Simulation summary

Formula  Symmetry  Case  Method  Remark  Result  experimental value
hcp cadmium  -  -1.5% axial strain in the [11-20] direction  MACE-MPA-0 (machine-learned potential)  -  total energy per atom referenced to zero strain 0.741 meV per atom; stress along the uniaxial loading direction (positive for tension) -0.728 GPa  -
Y6Co4NiPd  I4/mmm  -2.4% axial strain in the [100] direction  HISS  -  density of electronic states g(E) within roughly 0.4 eV on either side of the Fermi level 0.429 states/eV per atom; spin polarization around the Fermi energy 17.48 %; largest local magnetic moment (spin contribution) 1.616 Bohr magnetons; total energy per atom referenced to zero strain 4.604 meV per atom; stress along the uniaxial loading direction (positive for tension) -3.066 GPa  -
SrTiP2O8  P-3  -  HSE06 hybrid DFT  -  volume 13 Å3/atom  SrTiP2O8 (C2/c): volume = 12.90 Å³/atom (293 K, diffraction)
LuRhF6  R-3  -  HSE06 hybrid DFT  -  calculated smallest direct gap 4.538 eV  -
Cs2HgGeSe4  I-4  -  GGA-PBEsol  -  calculated smallest direct gap 1.067 eV  -
Mg2Hg2ZnS5  R3m  -  PET-MAD-S 1.6 (machine-learned potential)  -  lowest optical-branch frequency at the BZ center (negative for an imaginary mode) 21.71 1/cm  -
K2Li2ThO4  C2/m  -0.75% (001) biaxial strain  r2SCAN meta-GGA  without LO-TO splitting  highest-frequency Γ mode without LO–TO splitting 570 1/cm  -
Ta2V2GeSi  P4mm  -  RPA@r²SCAN  -  formation energy -0.5 eV/atom  -
Ti3Zn2Ga  P4/mmm  -  PET-OMat-S (machine-learned potential)  -  elastic constant C44 94.31 GPa; ν (Hill average) 0.316  -
LaSc2Zn  P4mm  -  GGA-PBEsol  -  lowest optical-branch frequency at the BZ center (negative for an imaginary mode) 87.30 1/cm; phonon-induced electrical resistivity parallel to the basal plane at 300 K 77.08 μΩ-cm; phonon-limited electrical resistivity ρ_c at 300 K 160.0 μΩ-cm; EPC constant λ 0.629; conduction-electron mean free path at 300 K 1.802 nm  -
Al2In2N2PAs  Pmm2  +2% (100) biaxial strain  DFT-LDA  -  lowest optical-branch frequency at the BZ center (negative for an imaginary mode) 84.52 1/cm  -
BaCdAu2Ga  I-4m2  -  GGA-PBEsol  -  volume 24 Å3/atom  -
EuIrGe2  R-3m  -  HSE06 hybrid DFT  -  formation energy -0.6 eV/atom  -
ordered Ge0.5Si0.5S2  I-4  -  PET-OMat-S (machine-learned potential)  -  incompressibility 21 GPa  -
Hf3Te2  I4/mmm  +4.5% uniaxial strain along [100]  SCAN+rVV10  -  volume 25 Å3/atom  -
BeB2C2  Pnnm  -  GGA-PBEsol  -  calculated smallest direct gap 1.567 eV  -
Ba2V3O9  P2_1  +0.5% (001) biaxial strain  HSE12  -  total magnetic moment per atom 0.1 μ_B/atom  -
alpha-manganese selenide  Fm-3m  -  GGA-PBEsol  not the ground state  volume 18 Å3/atom  volume = 20.66 Å³/atom (diffraction)
chalcopyrite silver aluminum selenide  -  -  WC  -  calculated band gap 1.1 eV  band gap = 2.55 eV
Al2BP2As  I-4m2  -  GGA-PBEsol  -  lowest optical-branch frequency at the BZ center (negative for an imaginary mode) 92.32 1/cm  -
Cs2TiF4Cl2  C2/m  at 3 GPa  HISS  -  lowest optical-branch frequency at the BZ center (negative for an imaginary mode) 45.34 1/cm  -
ordered Na0.75Li0.25Cl  Imm2  -  HSE06 hybrid DFT  -  conduction-band effective mass 0.48 mₑ  -
cubic strontium chloride  -  +1.2% (111) biaxial strain  HSE03  -  calculated band gap 6.3 eV  unstrained SrCl2 (Fm-3m): band gap = 7.5 eV (Cl K and L2)
Mg2Zn3S4Te  R3m  -  r²SCAN+rVV10+SOC  -  calculated smallest direct gap 0.386 eV  -
alpha-PbO  P4/nmm  +1.6% uniaxial strain along [100]  rVV10  without LO-TO splitting  highest-frequency Γ mode without LO–TO splitting 388 1/cm  -
SrPtAs2  P2/m  -  HSE06 hybrid DFT  -  lowest optical-branch frequency at the BZ center (negative for an imaginary mode) 81.76 1/cm  -
Zn2PtAg  Pmmm  -  LDA (VWN)  -  density of electronic states g(E) within roughly 0.2 eV on either side of the Fermi level 0.308 states/eV per atom; mean magnitude of the group velocity on the Fermi surface 9.303 10⁵ m/s  -
Ba2AuP  R-3m  -  GGA-PBEsol  -  conduction-band effective mass 0.25 mₑ  -
NaCaMgInBr6  R3  -  MACE-MPA-0 (machine-learned potential)  -  elastic constant C44 10.88 GPa; ν (Hill average) 0.308; longitudinal sound velocity v_l (polycrystalline) 3.126 km s⁻¹; polycrystalline transverse sound velocity 1.646 km s⁻¹; elastic-constant Debye temperature T_D 172.7 K  -
Ba2ZrTaO6  Fm-3m  on the lattice of Ba2TiTaO6  TPSS  -  density of electronic states g(E) within roughly 0.2 eV on either side of the Fermi level 0.178 states/eV per atom  -
In4Al2As3Sb3  P3m1  -  GGA-PBEsol  -  shear modulus (VRH average) 25.21 GPa; E_VRH 65.12 GPa; elastic constant C11 90.15 GPa; elastic constant C12 36.19 GPa; elastic constant C13 29.44 GPa; elastic constant C33 98.42 GPa  -
RbAsTe2  R3m  -  GW (G0W0 from r²SCAN)  -  calculated band gap 1.3 eV  -